Calculated properties

MnBi$_2$ZnO$_6$ (R3, No. 146) by r²SCAN+rVV10 → highest spin magnetic moment among all atomic sites 2.608 μB
MnKCl$_3$ (P4/mbm, No. 127) by SCAN+rVV10 (remark: not the ground state) → highest spin magnetic moment among all atomic sites 4.557 μB; vs expt.: MnKCl3 (α, Pnma): ordered moment = 4.6 μB (for Mn)
MnLiO$_2$ (Fddd, No. 70) by BLYP → highest spin magnetic moment among all atomic sites 3.334 μB; vs expt.: MnLiO2 (Pmmn): ordered moment = 3.69 μB (for Mn, at 11 K, by neutron diffraction, on a powder)
VTiO$_4$ (C222$_1$, No. 20), (110)-oriented surface, d$_{slab}$ = 13.8 Å by DFT (r2SCAN) → highest spin magnetic moment among all atomic sites 1.265 μB
ZnGdAsO (P4/nmm, No. 129) by N12 → highest spin magnetic moment among all atomic sites 6.696 μB
VCsSe$_2$ (C2/c, No. 15), (001)-oriented surface, d$_{slab}$ = 8.0 Å by hybrid DFT (HSE06) → highest spin magnetic moment among all atomic sites 1.988 μB
TbRbS$_2$ (R-3m, No. 166) by HLE17 → highest spin magnetic moment among all atomic sites 5.477 μB
MnTiO$_4$ (I-4m2, No. 119), (100)-oriented surface, d$_{slab}$ = 3.7 Å by hybrid DFT (HSE06) → highest spin magnetic moment among all atomic sites 2.491 μB
TiCoNiCu (P4mm), (110) surface, 4.2 Å film by mBEEF (remark: doubtful) → highest spin magnetic moment among all atomic sites 1.367 μB
TaVO$_4$ (P2/c, No. 13) by r²SCAN+D3(BJ) → highest spin magnetic moment among all atomic sites 1.628 μB
EuCsS$_2$ (R-3m, No. 166), (11-20)-oriented surface, d$_{slab}$ = 8.3 Å by DFT-PBEsol → highest spin magnetic moment among all atomic sites 6.278 μB
hematite (Fe$_2$O$_3$), (11-20)-oriented surface, d$_{slab}$ = 9.4 Å by DFT (r2SCAN) → highest spin magnetic moment among all atomic sites 4.000 μB